crystal, symmetry, measured, method, equilibrium volume V_0 from ML force field relaxation only (no DFT relaxation) [Å³ per atom], formation energy from a machine-learning potential on its own relaxed structure without DFT relaxation [eV atom⁻¹], "ML-potential decomposition energy (negative if stable, structure relaxed by the potential and not by DFT) [meV atom⁻¹]"
Na4SiO4, P1, "Na4SiO4 (P-1): volume = 12.71 Å³/atom (diffraction), formation enthalpy = -2100 kJ/mol (298 K, Kubaschewski's thermochemical tables)", "a learned potential, on a structure that the potential relaxed and DFT didn't", 15.70, -2.274, 105
NbB3, C2/m, -, "a learned potential, on a structure that the potential relaxed and DFT didn't", 8.56, -0.519, 55
V2Be4P3, P-62m, -, "a learned potential, on a structure that the potential relaxed and DFT didn't", 10.90, -0.223, 274
BeB2F8, I-42d, -, "a learned potential, on a structure that the potential relaxed and DFT didn't", 14.56, -3.137, 38
Rb9Mn2O2F9, I4/mmm, -, "a learned potential, on a structure that the potential relaxed and DFT didn't", 20.89, -2.656, 71
Rb2MgTi5O12, P21/m, -, "a learned potential, on a structure that the potential relaxed and DFT didn't", 12.50, -2.997, 127
CuVO3, Im-3, -, "a learned potential, on a structure that the potential relaxed and DFT didn't", 9.34, -1.776, 39
Li3VO4, I-42m, Li3VO4 (Pmn21): volume = 10.65 Å³/atom (diffraction), "a learned potential, on a structure that the potential relaxed and DFT didn't", 10.44, -2.508, 19